Computed values

r2SCAN+rVV10 gives Nb2S4Se2V (P3m1) a cell volume per atom of 20.6 Å3/atom.
r2SCAN+rVV10 predicts that C4H12N2NiO6S2 (P2_1/c) has a cell volume per atom of 8.6 Å3/atom. In the lab, C4H12N2NiO6S2 (P21/c) shows a volume of 9.00 Å³/atom (293 K, diffraction).
DFT-r2SCAN gives Sn4Sr (Cmcm) a cell volume per atom of 29.0 Å3/atom. As measured, it has a volume of 28.32 Å³/atom (293 K, diffraction).
DFT-r2SCAN gives BaGdSi4N7 (P63mc) a cell volume per atom of 12.2 Å3/atom.